DFT results

Formula & Symmetry & System & Functional & Remark & Result & lab value \\
\hline
galena (PbS) & Fm-3m & +2% biaxial strain in the (111) plane & LDA & without LO-TO splitting & highest phonon wavenumber at q = 0 (without LO–TO splitting) 83 cm⁻¹ & unstrained PbS (Fm-3m): highest zone-centre phonon = 65.04 cm⁻¹ (300 K, zone-centre TO phonon) \\
NaLuTe2 & P-3m1 & - & PET-OMat-S (machine-learned potential) & - & single-crystal elastic constant C44 13.94 GPa; VRH Poisson's ratio 0.257; polycrystalline longitudinal sound velocity 2.999 km/s; polycrystalline transverse sound velocity 1.715 km/s; Debye temperature derived from elastic moduli 179.8 K & - \\
tetragonal Zr₂Ge & #140 & - & optB86b-vdW & - & density of states N(E) averaged over approximately EF ± 0.2 eV 0.500 states/eV per atom & - \\
rhombohedral LaFeO3 & R-3c & -3% uniaxial strain along [0001] & LDA & - & magnetic moment per atom 0.77 μB per atom & unstrained LaFeO3 (orthorhombic perovskite, Pnma): saturation moment per atom = 0.0088 μB (single crystal, in a saturating field, weak ferromagnetic moment of canted antiferromagnet, bulk) \\
orthorhombic Ga₂AlP₃ & #36 & - & optB88-vdW & doubtful: it includes the strain energy of another functional's geometry & E_form -0.53 eV per atom & - \\
L12 Fe₃Pt & - & -2.4% biaxial strain in the (110) plane & HSE06 & - & lowest q = 0 optical phonon frequency ν_opt (minus sign if imaginary) 89.49 cm⁻¹ & - \\
cubic Mg₂Er & #227 & - & rev-vdW-DF2+U & doubtful & volume 25.1 Å³/atom & Mg2Er (P63/mmc): volume = 25.20 Å³/atom (diffraction) \\
rhombohedral Ge₂Bi₂S₂Te₃ & #160 & - & rev-vdW-DF2 & - & E_form -0.20 eV per atom & - \\
monoclinic SiC₃O₈ & #5 & - & PBEsol & - & electron effective mass m* 0.81 mₑ & - \\
rhombohedral Sn₂AsS & #166 & -2.4% uniaxial strain along [11-20] & PBEsol & without LO-TO splitting & highest phonon wavenumber at q = 0 (without LO–TO splitting) 165 cm⁻¹ & - \\
trigonal CsRb₂At₃ & #164 & +1% biaxial strain in the (0001) plane, other dimensions held & HSE06+BSE & - & index of refraction at 589 nm (excitons included) 2.050 & - \\
rhombohedral Mg₃CdSe₂Te₂ & #160 & - & PBEsol & - & E_form -0.85 eV per atom & - \\
orthorhombic TaNb₂W₂Mo & #38 & - & PBEsol & - & polycrystalline longitudinal sound velocity 5.132 km/s; polycrystalline transverse sound velocity 2.549 km/s; Debye temperature derived from elastic moduli 335.0 K & - \\
rhombohedral La₂TiTe & #166 & - & LDA & not the ground state & magnetic moment per atom 0.46 μB per atom & - \\
tetragonal Hg₂SiGeP₄ & #82 & - & PET-OMat-S (machine-learned potential) & without LO-TO splitting & highest phonon wavenumber at q = 0 (without LO–TO splitting) 435 cm⁻¹ & - \\
monoclinic antimony sulfobromide (SbSBr) & #12 & at 8 GPa & r2SCAN+rVV10 & - & volume 22.5 Å³/atom & SbSBr (Pnma) at ambient pressure: volume = 26.01 Å³/atom (diffraction) \\
triclinic Al₄Se₄BrClI₂ & #1 & - & HSE06+D3(BJ) & - & volume 28.3 Å³/atom & - \\
Co3CuAl2 & P4mm & +3% biaxial strain in the (001) plane & PBEsol & - & density of states N(E) averaged over approximately EF ± 0.2 eV 0.745 states/eV per atom; spin polarization around the Fermi energy -33.49 %; maximum site-projected spin moment 1.415 Bohr magnetons; strain energy per atom 9.567 meV atom⁻¹; average in-plane stress (tensile positive) 4.337 GPa & - \\
A15 V₃Sn & - & - & PBEsol & - & volume 14.7 Å³/atom & volume = 15.39 Å³/atom (diffraction) \\
K2RbBiF6 & R3 & +1% biaxial strain in the (11-20) plane & r2SCAN & - & lowest q = 0 optical phonon frequency ν_opt (minus sign if imaginary) 79.16 cm⁻¹; ε∞ (isotropic average) 2.102; orientationally averaged refractive index in the long-wavelength limit 1.450 & - \\
orthorhombic In₃GaSbAs₃ & #38 & +1.2% biaxial strain in the (100) plane & PBEsol & without LO-TO splitting & highest phonon wavenumber at q = 0 (without LO–TO splitting) 224 cm⁻¹ & - \\
monoclinic CuAgGeS₂Te & #8 & +1.5% biaxial strain in the (010) plane & r2SCANh & - & calculated bandgap 1.11 eV & - \\
hexagonal SrRh₃Ga₂ & #191 & - & PET-OMat-S (machine-learned potential) & - & bulk elastic modulus 117 GPa & - \\
tetragonal ruthenium disulfide (RuS₂) & #136 & - & HSE06 & without LO-TO splitting & highest phonon wavenumber at q = 0 (without LO–TO splitting) 490 cm⁻¹ & - \\